Calculated properties

Within rev-vdW-DF2, Al4CuAg (P4/mmm, no. 123) is found to have a D(E) averaged from about 0.4 eV below to about 0.4 eV above EF of 0.269 states/eV per atom. Within HISS, La2C2N4IBr (Pm, no. 6) (remark: doubtful: it includes the strain energy of another functional's geometry) is found to have a LaCN2Br–LaCN2I mixing energy (P21/m endmembers as reference) of 5.997 meV atom⁻¹. In experiments on PtS (cooperite, P42/mmc), the formation enthalpy is -81.6 kJ/mol. Within r²SCAN, PtS (R3m) is found to have a heat of formation of -0.2 eV atom⁻¹. Within r2SCAN+rVV10, FeKF6 (R-3m, no. 166) is found to have a heat of formation of -2.4 eV atom⁻¹. V2NbC (Cmcm, no. 63) was studied in r2SCAN+SOC, where its heat of formation equals -0.5 eV atom⁻¹. Within PET-OMAD-S (machine-learned potential), InAgZnCa (F-43m, no. 216) is found to have a modulus of rigidity (Hill average) of 20.74 GPa, an E_VRH of 55.31 GPa, an elastic constant C11 of 69.85 GPa, an elastic constant C12 of 48.28 GPa, an elastic constant C44 of 32.06 GPa and a Poisson's ratio (Hill) of 0.334. In experiments on CuAl2 (θ, tetragonal, I4/mcm), the density is 4.34 g/cm³. CuAl2 (I41/amd, no. 141) was studied in r²SCAN, where its mass per unit volume equals 4.401 g/cc, its average nearest-neighbour interatomic distance equals 2.575 Å, its lattice parameter a equals 2.782 Å, its lattice parameter c equals 22.91 Å and its minimum Cu–neighbor distance d_min equals 2.575 Å. As measured, BiB3O6 (C2) has a highest zone-centre phonon of 1484 cm⁻¹ (single crystal, 300 K, polarized infrared reflectivity). α-BiB3O6 (C2) was studied in r²SCAN (remark: without LO-TO splitting), where its highest optical phonon frequency at Γ equals 1460 cm⁻¹. Within PET-OMAD-S (machine-learned potential), AuIr2Ti (P4/mmm, no. 123) is found to have a cell volume per atom of 15 A^3/atom. HgZn3S3Se (R3m) was studied in r²SCAN (remark: without LO-TO splitting), where its highest optical phonon frequency at Γ equals 335 cm⁻¹. Ga6P3NSb2 (Cm) was studied in SevenNet-0 (machine-learned potential), where its bulk modulus B equals 55 GPa. As measured, SiC (P3m1) at ambient pressure has a volume of 10.34 Å³/atom (diffraction). 10H-silicon carbide (P3m1, no. 156) (P = 12 GPa) was studied in GFN1-xTB (tight binding), where its cell volume per atom equals 11 A^3/atom. Mo4Pt3Ag (Cmm2) was studied in EAM (force field), where its wavenumber of the lowest-lying optical phonon at the Brillouin zone centre (negative if imaginary) equals 43.85 cm⁻¹. VCu3S3Se (R3m, no. 160) (under uniaxial strain of +1.5% in the [11-20] direction, other dimensions fixed) was studied in r²SCAN, where its wavenumber of the lowest-lying optical phonon at the Brillouin zone centre (negative if imaginary) equals 87.59 cm⁻¹, its mean clamped-ion dielectric constant equals 6.975 and its static refractive index n(0) averaged over directions equals 2.641. HgLi2GeTe4 (I-42m, no. 121) was studied in SevenNet-0 (machine-learned potential), where its wavenumber of the lowest-lying optical phonon at the Brillouin zone centre (negative if imaginary) equals 31.56 cm⁻¹. Within MS0, Ba2SiGeO6 (Fm-3m, no. 225) (remark: doubtful) is found to have a hole eff. mass (directional harmonic avg.) of 1.025 m0. Sr4HfPbO8 (P2/m) was studied in mBJ, where its calculated energy gap equals 3.3 eV. NbTa3Se8 (R-3m, no. 166) was studied in rVV10, where its bulk modulus B equals 40 GPa. Within GGA-PBEsol, P2S2Se (Immm, no. 71) is found to have a calculated energy gap of 0.0 eV. Within DFT-LDA, Cu3SbTe4 (I-42m, no. 121) (remark: without LO-TO splitting) is found to have a highest optical phonon frequency at Γ of 204 cm⁻¹. SrGeSO6 (P312, no. 149) was studied in r²SCAN, where its cell volume per atom equals 12 A^3/atom. Within PET-OMat-S (machine-learned potential), Ni2MoV5 (P-4m2, no. 115) is found to have a bulk modulus B of 196 GPa. AlAg2MgBa (I-4m2, no. 119) was studied in r²SCAN, where its lattice parameter a equals 4.532 Å, its lattice parameter c equals 12.20 Å, its mass per unit volume equals 5.360 g/cc and its average nearest-neighbour interatomic distance equals 2.904 Å. Measurements on unstrained Si (Ia-3) find a band gap of 0.03 eV (far-infrared transmission). BC8 silicon ((001)-plane biaxial strain: -0.8%) was studied in r²SCAN, where its calculated energy gap equals 0.0 eV.